First-principles data

Al3YO6 (R3) by GGA-PBEsol -> formation enthalpy -3.1 eV atom⁻¹
Nb2Si3C5 (R3m) by GGA-PBEsol -> formation enthalpy 0.0 eV atom⁻¹
MgSrO2 (Pnma) by r²SCAN -> formation enthalpy -2.9 eV atom⁻¹
CoSi2 (I4/mmm) by r²SCAN (remark: doubtful: it includes the strain energy of another functional's geometry) -> formation enthalpy 0.0 eV atom⁻¹ [experimental value: CoSi2 (Fm-3m): formation enthalpy = -100 kJ/mol]
CuNiRh2 (Cm) by r²SCAN (remark: doubtful: it includes the strain energy of another functional's geometry) -> formation enthalpy 0.1 eV atom⁻¹
Co6Fe6LaB6 (R-3m) by GGA-PBE -> formation enthalpy -0.3 eV atom⁻¹
Cd7SSe6 (Imm2) by PBE+D3(BJ) -> formation enthalpy -0.6 eV atom⁻¹
alpha-AlLiO2 by revPBE (remark: doubtful: it includes the strain energy of another functional's geometry) -> formation enthalpy -2.6 eV atom⁻¹ [experimental value: AlLiO2 (P41212): formation enthalpy = -1190 kJ/mol (298 K, Kubaschewski's thermochemical tables)]
Al2Co3Rh3 (P-6m2) by vdW-DF2 -> formation enthalpy -0.3 eV atom⁻¹
As3GaN4 (P3m1) by PBE+D3 (remark: doubtful: it includes the strain energy of another functional's geometry) -> formation enthalpy 0.5 eV atom⁻¹
Ti2CN (P-3m1) by r²SCAN -> formation enthalpy -1.5 eV atom⁻¹
Ir2AgNi (P4mm) by SevenNet-0 (machine-learned potential) -> formation enthalpy 0.2 eV atom⁻¹
V3Ta2C5 (P-6m2) by vdW-DF-cx (remark: doubtful: it includes the strain energy of another functional's geometry) -> formation enthalpy -0.2 eV atom⁻¹
CeCo3Ag2 (P6/mmm) by GGA-PBEsol (remark: doubtful) -> formation enthalpy 0.2 eV atom⁻¹
AgLaSe2 (P212121) by r²SCAN -> formation enthalpy -1.5 eV atom⁻¹
SnSeTe, sheet by SevenNet-0 (machine-learned potential) -> formation enthalpy -0.2 eV atom⁻¹